DFT results

We ran r²SCAN0 on YAu3 [Pmmn] and found that its a-axis lattice constant is 4.989 Å, its b-axis lattice constant is 6.244 Å and its unit-cell parameter c is 5.071 Å.
We ran r²SCAN0 on beta-Ga2O3 and found that its a-axis lattice constant is 12.168 Å, its b-axis lattice constant is 3.017 Å, its unit-cell parameter c is 5.770 Å and its angle β between lattice vectors a and c is 103.87 deg. Experimentally, it has a = 4.982, c = 13.433 Å (298 K, on the paper's own axes).
We ran PBEsol on MnPS3 [C2/m] and found that its a-axis lattice constant is 5.945 Å, its b-axis lattice constant is 10.307 Å, its unit-cell parameter c is 6.859 Å and its angle β between lattice vectors a and c is 106.57 deg. In the lab, it shows a = 6.078, b = 10.533, c = 6.789 Å (monoclinic layered, single crystal, single-crystal XRD, on the paper's own axes).
When orthorhombic LaRhO3 is calculated with PBE, the a-axis lattice constant is 5.850 Å, the b-axis lattice constant is 7.927 Å and the unit-cell parameter c is 5.515 Å. Measurements on it find a = 3.94 Å (perovskite type, on the paper's own axes).
When rock-salt CrN [Fm-3m] is calculated with LAK, the a-axis lattice constant is 4.190 Å. In experiments on it, a = 4.148 Å (NaCl type).
When BaMn2As2 [I4/mmm, #139] is calculated with SCAN, the a-axis lattice constant is 4.137 Å and the unit-cell parameter c is 13.424 Å. Experiment gives it a = 4.168, c = 13.468 Å (tetragonal ThCr2Si2-type, 300 K, neutron powder diffraction).
We ran PBE+D3 on orthorhombic Ag2CrO4 (remark: D3 may have made this false) and found that its a-axis lattice constant is 10.044 Å, its b-axis lattice constant is 6.926 Å and its unit-cell parameter c is 5.566 Å. Experiment gives it a = 10.063, b = 7.029, c = 5.54 Å (on the paper's own axes).
When In2BP3O12 [P63/m, #176] is calculated with LAK, the a-axis lattice constant is 8.217 Å and the unit-cell parameter c is 7.811 Å. Experimentally, it has a = 8.17, c = 7.737 Å (293 K, diffraction).
When cubic CsSnCl3 [Pm-3m, #221] is calculated with HSE06, the a-axis lattice constant is 5.599 Å. Experimentally, CsSnCl3 (Pm-3m) has a = 5.589 Å (powder XRD).
We ran rev-vdW-DF2 on inverse spinel MgIn2S4 [Imma, #74] and found that its a-axis lattice constant is 7.678 Å, its b-axis lattice constant is 7.600 Å and its unit-cell parameter c is 10.753 Å.
When gurimite (Ba3V2O8) is calculated with vdW-DF3-opt2, the a-axis lattice constant is 5.761 Å and the unit-cell parameter c is 21.302 Å. As measured, it has a = 5.785, c = 21.317 Å (powder X-ray diffraction).
When scheelite-type CaMoO4 is calculated with revPBE+D3, the a-axis lattice constant is 5.243 Å and the unit-cell parameter c is 11.495 Å. Measurements on it find a = 5.24, c = 11.46 Å (H0_4).
We ran HSE06+D3 on RbClO3 [R3m, #160] and found that its a-axis lattice constant is 6.022 Å and its unit-cell parameter c is 8.130 Å. When it is measured, a = 6.092, c = 8.173 Å (diffraction).
When double perovskite Cs2TlAgBr6 is calculated with r²SCAN0, the a-axis lattice constant is 11.121 Å. As measured, Cs2TlAgBr6 (Fm-3m) has a = 11.08 Å.
We ran BLYP on demicheleite-(I) (BiSI) [Pnma] (remark: it relaxed far from the starting structure) and found that its a-axis lattice constant is 10.467 Å, its b-axis lattice constant is 4.371 Å and its unit-cell parameter c is 13.346 Å. Experimentally, BiSI (Pnma) has a = 8.513, b = 4.176, c = 10.262 Å (powder X-ray diffraction, on the paper's own axes).
We ran revPBE on Ba2B6O9(OH)4 [P21, #4] and found that its a-axis lattice constant is 7.083 Å, its b-axis lattice constant is 8.873 Å, its unit-cell parameter c is 8.726 Å and its angle β between lattice vectors a and c is 101.29 deg.
We ran r2SCAN on cubic CaZrO3 [Pm-3m, #221] and found that its a-axis lattice constant is 4.110 Å. Experiment gives it a = 4.02 Å (diffraction).
We ran BLYP on AuTeI [P21/c, #14] (remark: it relaxed far from the starting structure) and found that its a-axis lattice constant is 13.184 Å, its b-axis lattice constant is 8.203 Å, its unit-cell parameter c is 7.616 Å and its angle β between lattice vectors a and c is 98.45 deg. Measurements on AuTeI (P21/c) find a = 7.313, b = 7.624, c = 7.255 Å (crystal structure determination, on the paper's own axes).
We ran HSE06 on cerussite (PbCO3) [Pnma, #62] and found that its a-axis lattice constant is 6.235 Å, its b-axis lattice constant is 5.189 Å and its unit-cell parameter c is 8.502 Å. Measurements on it find a = 5.182, b = 8.495, c = 6.144 Å (aragonite type, single crystal, 300 K, Pmcn setting, single-crystal XRD, on the paper's own axes).
When La2O2Te [I4/mmm] is calculated with revPBE+D3, the a-axis lattice constant is 4.096 Å and the unit-cell parameter c is 12.939 Å. Measurements on La2O2Te (I4/mmm) find a = 4.123, c = 13.096 Å (X-ray diffraction).
We ran RPBE on pyrite-type OsS2 [Pa-3, #205] and found that its a-axis lattice constant is 5.691 Å. Experimentally, it has a = 5.619 Å (pyrite).
When alpha-MoO3 [Pnma] is calculated with r2SCAN, the a-axis lattice constant is 14.394 Å, the b-axis lattice constant is 3.678 Å and the unit-cell parameter c is 3.929 Å. As measured, MoO3 (Pnma) has a = 3.97, b = 13.86, c = 3.71 Å (orthorhombic alpha, Pbnm setting, X-ray diffraction, on the paper's own axes).
We ran r²SCAN0 on LiClO4 [Pnma, #62] and found that its a-axis lattice constant is 8.595 Å, its b-axis lattice constant is 6.734 Å and its unit-cell parameter c is 4.800 Å. Experiment gives LiClO4 (Pnma) a = 8.645, b = 6.851, c = 4.825 Å (173 K, diffraction, on the paper's own axes).
When orthorhombic ZnSb [Pbca] is calculated with revPBE, the a-axis lattice constant is 6.339 Å, the b-axis lattice constant is 7.887 Å and the unit-cell parameter c is 8.295 Å. Measurements on it find a = 6.205, b = 7.746, c = 8.103 Å (orthorhombic ZnSb, 300 K, powder XRD, on the paper's own axes).